[PBE] PbGeBr4 (space group C2/m) (remark: doubtful): orientationally averaged effective hole mass (harmonic average) = 1.417 m_e
[PBE+U] ZrGeO₄ (space group #119) (remark: doubtful): orientationally averaged effective hole mass (harmonic average) = 6.022 m_e
[WC] Rb₂TaNbO₆ (rubidium tantalum niobium oxide) (space group #123) (remark: doubtful): orientationally averaged effective hole mass (harmonic average) = 1.474 m_e
[PBE+D3(BJ)] Ca-Mg-Bi compound CaMg₂Bi₂ (space group #164): orientationally averaged effective hole mass (harmonic average) = 0.109 m_e [experiment: hole mass 0.46 m_e (single crystal, density-of-states mass from room-temperature Seebeck and Hall data)]
[rev-vdW-DF2] ScGe₂SbTe₅ (space group #156): orientationally averaged effective hole mass (harmonic average) = 0.127 m_e
[LDA] PbZrCO (space group #156) (remark: doubtful: the gap is so narrow that the bands may be inverted): orientationally averaged effective hole mass (harmonic average) = 1.879 m_e
[PBEsol] Ba₅As₃H (space group #193): orientationally averaged effective hole mass (harmonic average) = 0.194 m_e
[PBEsol] ordered ZnS₀.₇₅Se₀.₂₅ (space group #6), [001] axis strained by +1.5%, remaining dimensions unchanged: orientationally averaged effective hole mass (harmonic average) = 0.373 m_e, strain energy = 1.443 meV atom⁻¹, uniaxial stress (tension positive) = 1.778 GPa